Calculated properties

When a neutral Co interstitial in BaOsCoO6 (P312) (27-atom cell) is calculated with DFT-r2SCAN, the calculated maximum bandgap in the neighbourhood of the Fermi energy is 0.578 eV and the calculated energy separation between the highest filled and lowest empty states is 0.578 eV.
We ran PBE0-1/3 on Lu2ZnO4 (C2/m) and found that its calculated maximum bandgap in the neighbourhood of the Fermi energy is 5.931 eV and its calculated energy separation between the highest filled and lowest empty states is 5.931 eV.
We ran DFT-HSE06 on Na2TlBiI6 (R3) and found that its calculated maximum bandgap in the neighbourhood of the Fermi energy is 2.913 eV and its calculated energy separation between the highest filled and lowest empty states is 2.913 eV.
In the lab, undoped Bi4Si3O12 (I-43d) shows an optical gap of 4.35 eV (single crystal, transmission cut-off wavelength). When a substitutional H impurity at the O site in eulytite (bismuth orthosilicate) (1 of 24 replaced) is calculated with RS-DDH, the calculated maximum bandgap in the neighbourhood of the Fermi energy is 2.896 eV, the calculated energy separation between the highest filled and lowest empty states is 2.471 eV, the total magnetic moment per cell is 1 μB and the largest single-site spin moment (m_max) is 0.183 μB.
Experimentally, undoped Cu2CdSnS4 (stannite, I-42m) has a band gap of 1.24 eV (300 K, direct, average or recommended value). We ran r2SCAN+rVV10 on a substitutional Na impurity at the Sn site in stannite copper cadmium tin sulfide (I4̄2m) (1 of 4 replaced) (remark: doubtful: the moment doesn't fit the electron count, so bands are partly filled on this k-mesh) and found that its calculated maximum bandgap in the neighbourhood of the Fermi energy is 0.366 eV and its calculated energy separation between the highest filled and lowest empty states is 0.000 eV.
When tetragonal ordered Hg₀.₂Zn₀.₈S (I4̄) is calculated with DFT-PBEsol, the calculated maximum bandgap in the neighbourhood of the Fermi energy is 1.401 eV and the calculated energy separation between the highest filled and lowest empty states is 1.401 eV.
When monoclinic NiPtTi₂Ge₂ (Pm) is calculated with DFT-r2SCAN, the calculated maximum bandgap in the neighbourhood of the Fermi energy is 0.579 eV and the calculated energy separation between the highest filled and lowest empty states is 0.579 eV.
We ran DFT-PBEsol on a substitutional Ta impurity at the Nb site in tetragonal GaCo₂Nb₂Sb (I4̄2d) (1 of 8 replaced) (remark: doubtful: it relaxed to a cell whose proportions differ from the given one's by over 8%) and found that its calculated maximum bandgap in the neighbourhood of the Fermi energy is 0.784 eV and its calculated energy separation between the highest filled and lowest empty states is 0.784 eV.
When a substitutional Si impurity at the P site (site 2 of 2) in monoclinic P₂WO₈ (C2/m) (1 of 8 replaced) is calculated with DFT-HSE06 (remark: doubtful), the calculated maximum bandgap in the neighbourhood of the Fermi energy is 2.260 eV.
In the lab, BaSe3 (P-421m) shows a band gap of 1.6 eV (powder, optical absorption edge). When orthorhombic BaSe₃ (barium triselenide) (Cmcm) is calculated with DFT-HSE06, the calculated maximum bandgap in the neighbourhood of the Fermi energy is 1.157 eV and the calculated energy separation between the highest filled and lowest empty states is 1.157 eV.
When α-ZrBaP₂O₈ (C2/m) is calculated with r2SCAN50, the calculated maximum bandgap in the neighbourhood of the Fermi energy is 9.902 eV and the calculated energy separation between the highest filled and lowest empty states is 9.902 eV.
When monoclinic VY₂O₅ (C2/c) is calculated with DFT-HSE06 (remark: doubtful), the calculated maximum bandgap in the neighbourhood of the Fermi energy is 2.800 eV.
When a neutral As-on-Ga antisite (site 3 of 3) in Ga5Al2As7 (Imm2) (28-atom cell) is calculated with HISS, the calculated maximum bandgap in the neighbourhood of the Fermi energy is 0.800 eV and the calculated energy separation between the highest filled and lowest empty states is 0.800 eV.
When the neutral Ba vacancy (12-fold site) in tetragonal In₂Ba₃O₅Se (P4/mmm) (supercell of 33 atoms) is calculated with DFT-PBEsol, the calculated maximum bandgap in the neighbourhood of the Fermi energy is 1.121 eV and the calculated energy separation between the highest filled and lowest empty states is 0.000 eV.
When rhombohedral AgNCO (R3̄) is calculated with DFT-HSE06, the calculated maximum bandgap in the neighbourhood of the Fermi energy is 4.229 eV and the calculated energy separation between the highest filled and lowest empty states is 4.229 eV.
We ran r2SCAN+D4 on a substitutional As impurity at the S site (next to 3 Ba, 1 Ca and 2 Sr) in monoclinic CaSrBa₂S₄ (P2/m) (1 of 16 replaced) and found that its calculated maximum bandgap in the neighbourhood of the Fermi energy is 1.250 eV and its calculated energy separation between the highest filled and lowest empty states is 0.469 eV.